DFT results

Sr2ZrTiO6 (Amm2); PBEsol; total energy with respect to the P4/mmm structure: -0.40 meV/atom
CsGeFI2 (Pm); optB88-vdW (remark: doubtful); directionally averaged hole effective mass (harmonic mean): 0.292 mₑ
HfSiO4 (Cmmm), P = 1.5 GPa; TPSS; calculated direct band gap: 2.128 eV
Al2TeSe (R3m); PET-OMAD-S+D3(BJ) (machine-learned potential); lowest zone-centre optic mode frequency (negative when imaginary): 22.99 cm⁻¹
LuYCo4 (F-43m), nonmagnetic calculation; PBEsol (remark: doubtful: it includes the strain energy of another functional's geometry); ΔE vs. the FM-initialized calculation: 18.21 meV per Co atom
Ta4Ru2C3N3 (P-62m); PBE (remark: doubtful); near-Fermi-level density of states (DOS, window half-width ≈ 0.4 eV): 0.548 states/eV per atom
Ta2Zr3CN4 (Amm2); PET-OMat-S (machine-learned potential); E_f: -1.10 eV per atom
Ir2WTiO8 (Pm); PW91; calculated band gap: 0.00 eV
gamma-GaSe, (0001) in-plane biaxial strain of +2%; SevenNet-0+D3(BJ) (machine-learned potential) (remark: without LO-TO splitting); highest optical phonon frequency at Γ: 275 cm⁻¹ [experiment: unstrained GaSe (γ, R3m): highest zone-centre phonon = 307.4 cm⁻¹ (single crystal, 298 K, A1 mode, Raman scattering)]
GeGa2Se4 (R-3m); r²SCAN+rVV10; calculated band gap: 0.00 eV
hcp Y (P63/mmc), +1.2% biaxial strain in the (0001) plane; PBEsol; atomic volume: 31.8 A^3/atom [experiment: unstrained Y (P63/mmc): volume = 33.01 Å³/atom (diffraction)]
B2 TiCu, initial structure: P4/mmm; PBE; E_f: -0.06 eV per atom [experiment: TiCu (P4/nmm): formation enthalpy = -19.2 kJ/mol (powder, high-temperature calorimetry)]
Pb4GeSn3 (P2), +2% uniaxial strain along [001], other dimensions held; PET-OMat-S (machine-learned potential); E(ε) − E(0): 1.971 meV/atom; uniaxial stress (+ tensile, − compressive): 0.822 GPa
TaWMo2Se8 (Cm); r²SCAN+rVV10 (remark: doubtful); near-Fermi-level density of states (DOS, window half-width ≈ 0.4 eV): 0.250 states/eV per atom
NbN (Fm-3m); PBE; K0: 309 GPa [experiment: bulk modulus = 292 GPa (single crystal, from measured single-crystal elastic constants)]
LuYIn2O6 (Imm2); r²SCAN+D3(BJ); atomic volume: 13.1 A^3/atom